When cubic Ta2Co6B (Fm-3m, cubic) (moments aligned ferromagnetically) is calculated with DFT-LDA, the D(E) averaged from about 0.2 eV below to about 0.2 eV above EF is 0.759 states/eV per atom.
When hexagonal W3VTe8 (P-6m2, hexagonal) is calculated with DFT-LDA (remark: doubtful: it includes the strain energy of another functional's geometry), the heat of formation is -0.1 eV per atom.
We ran HSE06+D3 on C22H14N2 (P21/c) and found that its shortest C–X distance (X in the first shell) is 1.078 angstrom and its d_max from C to its first coordination shell is 1.446 angstrom.
We ran DFT (PBEsol) on monoclinic Ag2Li2MoO4 (C2/m, monoclinic) (lattice fixed to that of Na2Li2MoO4) and found that its nearest-neighbor distance averaged over all atoms is 2.054 angstrom and its average of the 5 shortest interatomic distances from the Ag site is 2.619 angstrom.
We ran r2SCAN meta-GGA on tetragonal Ti2TaVN2 (P4mm, tetragonal) ((100) in-plane biaxial strain of -1.5%) and found that its D(E) averaged from about 0.2 eV below to about 0.2 eV above EF is 0.439 states/eV per atom, its strain energy Es is 7.075 meV atom⁻¹ and its average in-plane stress (tensile positive) is -6.466 GPa.
We ran MACE-MPA-0 (machine-learned potential) on trigonal ordered Sn0.3125Ge0.625Si0.0625 (P3m1, trigonal) and found that its heat of formation is 0.1 eV per atom.
When cubic LiLuRhSb (F-43m, cubic) is calculated with SevenNet-0 (machine-learned potential), the lowest Γ-point phonon frequency excluding acoustic modes (imaginary reported as negative) is 101.0 cm^-1.
We ran r2SCAN meta-GGA on monoclinic FePtBi6 (C2/m, monoclinic) and found that its D(E) averaged from about 0.4 eV below to about 0.4 eV above EF is 0.441 states/eV per atom.
We ran MACE-MPA-0 (machine-learned potential) on orthorhombic Ti3V3MoCo (Fmm2, orthorhombic) and found that its cell volume per atom is 14 A^3/atom.
When monoclinic C16H6S6 (C2/c, monoclinic) (at 1.5 GPa) is calculated with r2SCAN+D3(BJ) (remark: doubtful), the average electron effective mass is 2.42 m0.
When C6H4ClN3 (Fdd2) is calculated with TASK, the directionally averaged hole effective mass (harmonic mean) is 4.170 m0.
When Ba2Au2Zn (C2/m) (+0.8% biaxial strain in the (001) plane) is calculated with r2SCAN meta-GGA, the a is 12.25 angstrom, the unit-cell parameter b is 4.607 angstrom, the lattice parameter c is 12.15 angstrom, the density ρ is 7.955 g/cm³, the nearest-neighbor distance averaged over all atoms is 2.952 angstrom and the shortest Ba–X distance (X in the first shell) is 3.343 angstrom.
When orthorhombic ScOI (scandium oxyiodide) (Pmmn, orthorhombic) is calculated with GLLB-SC, the directionally averaged hole effective mass (harmonic mean) is 0.903 m0.
We ran PET-MAD-S 1.6 (machine-learned potential) on monoclinic Al2Nb2C3 (C2/m, monoclinic) and found that its K0 is 191 GPa.
When Pb3TeSeI2 (Cm) is calculated with HSE06 hybrid DFT, the average of the 5 shortest interatomic distances from the Te site is 3.184 angstrom.
When CsCl-type VRu (-1.2% uniaxial strain parallel to [111]) is calculated with SCAN, the cell volume per atom is 13 A^3/atom. Measurements on unstrained VRu (Pm-3m) find a volume of 13.50 Å³/atom (diffraction).